monoclinic GaAlP$_{2}$O$_{8}$ (C2), (1,1) superlattice
functional: DFT (LDA)
electron effective mass m*: 0.55 m_0

Al2SbAs (P-4m2), 1 + 1 superlattice
functional: DFT-PBEsol
harmonic mean of the directional hole effective masses: 0.183 m_0
G$_{Hill}$: 33.17 GPa
Hill Young's modulus E$_{H}$: 84.37 GPa

YFeNi3Pt (P-6m2)
functional: LDA (VWN)
magnetization M: 0.61 μB/atom

monoclinic NiCoGeSi (Pm), (2,2) superlattice
functional: SCAN
density of states within about 0.4 eV of the Fermi energy: 0.417 states/eV per atom

tetragonal Th$_{2}$SiGeTe$_{2}$ (P4/mmm), (1,1) superlattice
functional: DFT-PBEsol
mean atomic volume: 25.9 Å³ per atom

monoclinic MoReW$_{6}$ (P2/m), (2,2) superlattice
functional: DFT-PBEsol
heat of formation: 0.03 eV atom⁻¹

WSe$_{2}$, nanosheet, 180°-twisted bilayer, Se-on-Se stacking
functional: DFT-PBE
conduction band minimum below the vacuum level: 3.50 eV

tetragonal PtAg (P4/mmm), (1,1) superlattice
functional: DFT-PBEsol
crystal density: 16.00 g/cm3
⟨d$_{NN}$⟩: 2.748 Å
a: 2.748 Å
c-axis length: 4.161 Å
average nearest-neighbor distance around Pt (CN = 12): 2.814 Å
average nearest-neighbor distance around Ag (CN = 12): 2.814 Å

trigonal SnBiPtPd (P3m1), (3,3) superlattice
functional: DFT-PBE
heat of formation: -0.39 eV atom⁻¹

trigonal ordered Al$_{0.5}$Ga$_{0.5}$As (P3m1), (1,1) superlattice
functional: PBE+D3
harmonic mean of the directional hole effective masses: 0.181 m_0

hexagonal LaGe$_{2}$ (P6/mmm)
functional: DFT-r2SCAN
density of states within about 0.4 eV of the Fermi energy: 0.583 states/eV per atom

wurtzite MgSe (P63mc)
functional: DFT (LDA)
theoretical band gap: 2.54 eV
experimental value: MgSe (zincblende, F-43m): band gap 4.0 eV

orthorhombic Cu$_{3}$TeSe (Pmm2), (3,3) superlattice
functional: DFT-PBE
density of states within about 0.4 eV of the Fermi energy: 0.429 states/eV per atom

1T-HfS$_{2}$
functional: PBE0@PBE
remark: doubtful: the step to a band edge, which was taken from another method's bands, may not hold here
theoretical band gap: 2.38 eV
experimental value: band gap 2.0 eV (1T layered)

trigonal Sc$_{2}$YN$_{3}$ (P$\bar{3}$m1)
functional: PET-OMAD-S (machine-learned potential)
heat of formation: -1.98 eV atom⁻¹

tetragonal AlPt$_{4}$La$_{2}$GeSi$_{2}$ (P4mm), (1,1) superlattice
functional: MS2
remark: doubtful: it includes the strain energy of another functional's geometry
heat of formation: -1.01 eV atom⁻¹

1T-SnSe$_{2}$
functional: r²SCAN+rVV10
remark: doubtful: it includes the strain energy of another functional's geometry
heat of formation: -0.45 eV atom⁻¹
experimental value: formation enthalpy -125 kJ/mol (298 K)

monoclinic ZrBr$_{2}$Cl$_{2}$ (P2), (2,2) superlattice
functional: DFT (LDA)
theoretical band gap: 2.66 eV

Au3CuSn2Sb2 (P2), 2 + 2 superlattice
functional: DFT-PBE
heat of formation: -0.09 eV atom⁻¹

ZnTiCSe (Pmm2)
functional: PET-MAD-S 1.6 (machine-learned potential)
mean atomic volume: 17.3 Å³ per atom

Hg2Zn2TeSSe2 (R3m), superlattice with a 1 + 1 repeat
functional: PBE+D3(BJ)
mean atomic volume: 26.3 Å³ per atom

Co2NiPtGe2Si2 (P4mm), 2 + 2 superlattice
functional: DFT-PBEsol
maximum spin magnetic moment on a single atom: 0.359 μ_B

monoclinic Ni$_{2}$Pt$_{2}$GeSi$_{3}$ (Pm)
functional: DFT-PBE
theoretical band gap: 0.00 eV

PtClBr, nanosheet
functional: PBE+D3(BJ)
density of states within about 0.2 eV of the Fermi energy: 2.102 states/eV per atom